First-principles data

NiCo2Se2 (I4/mmm) by r²SCAN → E_f 0.13 eV atom⁻¹
ScRh3B (Pmm2) by PBEsol → average volume per atom 13.6 A^3/atom [experiment: ScRh3B (Pm-3m): volume 13.56 Å³/atom (diffraction)]